TiW2Si2C5 (space group No. 160); optB86b-vdW (remark: doubtful: it includes the strain energy of another functional's geometry); formation energy: 0.1 eV/atom
PbGeTi2O6 (space group No. 123); DFT-PBEsol; C13: 124.5 GPa; C33: 328.1 GPa; C44: 79.13 GPa
MgSiN2 (space group R-3m); DFT-PBEsol; average volume per atom: 8 Å³/atom
In2AlAs3 (space group P3m1), on the lattice of In2AlSb3; HSE03; calculated E_g: 0.0 eV
MoW3Se6Te2, nanosheet, in-plane uniaxial ε = +1%, ⊥ shortest lattice translation; DFT-PBEsol (remark: doubtful); ionization potential (IP): 4.8 eV
In2GaAlO6 (space group No. 146), -0.8% equibiaxial strain in (0001); DFT-PBE; average electron effective mass: 0.22 m_0
CoIr2NiSi4 (space group Pm); SCAN; electronic density of states near the Fermi level (within about 0.2 eV): 0.280 states/eV per atom
Pb2ZrTiO6 (space group P4mm), -2% uniaxial strain along [110]; DFT-PBEsol; mean transverse normal strain: 0.918 %
Mg2Cd2SeTe3 (space group No. 38); DFT-PBEsol (remark: doubtful: it includes the strain energy of another functional's geometry); formation energy: -0.6 eV/atom
ZrAs2 (space group No. 62), +1.5% equibiaxial strain in (100); DFT-PBE; calculated E_g: 0.0 eV
CdI2-type PtSe2, +0.8% equibiaxial strain in (0001); PBE+D3(BJ); average volume per atom: 20 Å³/atom; vs expt.: unstrained PtSe2 (P-3m1): volume = 20.18 Å³/atom (diffraction)
Sr4Sb2O (space group I4/mmm), on the lattice of Ca4Sb2O; RPBE; directionally averaged hole effective mass (harmonic mean): 0.259 m_0
HgBaBi (space group P-6m2); DFT-PBEsol; density: 8.627 g/cc; average nearest-neighbour interatomic distance: 3.206 Å; lattice parameter along the a axis: 5.070 Å; c: 4.729 Å; Hg-site bond length averaged over the 3 nearest neighbours: 2.927 Å
SnC (space group No. 216), same cell size and shape as TiC; DFT-r2SCAN; calculated direct band gap: 2.056 eV
RuCo5Cu (space group No. 187); DFT-PBE; average volume per atom: 12 Å³/atom
WGeSi (space group No. 8), uniaxial strain ε = -4.5% along [010]; DFT-r2SCAN; lattice parameter along the a axis: 8.699 Å; unit-cell edge length b: 3.121 Å; c: 12.80 Å; density: 11.35 g/cc; average nearest-neighbour interatomic distance: 2.604 Å; distance from silicon to the closest atom in its first coordination shell: 2.567 Å
BaSrRu2O6 (space group No. 123), -0.5% equibiaxial strain in (100); DFT-PBEsol; c: 7.860 Å; density: 7.081 g/cc; average nearest-neighbour interatomic distance: 2.124 Å; distance from strontium to the closest atom in its first coordination shell: 2.723 Å; d_max from Sr to its first coordination shell: 2.794 Å; strain component in the direction normal to (100): 0.334 %
AlIn2Ga3N6 (space group No. 8), uniaxial strain ε = +1% along [100]; GFN1-xTB (tight binding); average volume per atom: 14 Å³/atom
AlBN2 (space group P3m1); DFT-PBEsol; average volume per atom: 8 Å³/atom
TiO2 (space group No. 29), same cell size and shape as HfO2; DFT (LDA); Ti-site bond length averaged over the 7 nearest neighbours: 2.135 Å
MnTi2O4 (space group No. 227), uniaxial strain ε = +1% along [110]; DFT-PBEsol; magnetic moment: 0.5 μB per atom
GeSiO4 (space group No. 5), -2% equibiaxial strain in (001); GLLB-SC; calculated direct band gap: 7.698 eV
MnCu7Sb4 (space group Amm2), -1% uniaxial strain along [001]; DFT-PBE; calculated E_g: 0.0 eV
Pd2Co3 (space group No. 166), +1.6% equibiaxial strain in (001); PET-OMat-S (machine-learned potential); strain energy: 7.313 meV atom⁻¹; average in-plane stress (σ_xx + σ_yy)/2 (tensile > 0): 5.465 GPa